First-principles data

## aluminum oxychloride in No. 59, uniaxial strain ε = -1% along [100]
PBE+D3 results
average volume per atom: 15.0 Å3/atom
lab value: unstrained AlOCl (Pmmn): volume = 16.71 Å³/atom (diffraction)

## Ca3NiReSe7 in I4mm, at 1.5 GPa
GGA-PBEsol results
change in cell volume: -3.075 %

## W<sub>2</sub>Se<sub>3</sub>Te in No. 156
rev-vdW-DF2 results
average volume per atom: 21.7 Å3/atom

## TiReS<sub>3</sub>Te in No. 156
PBE+D3(BJ) results
formation enthalpy: -0.64 eV/atom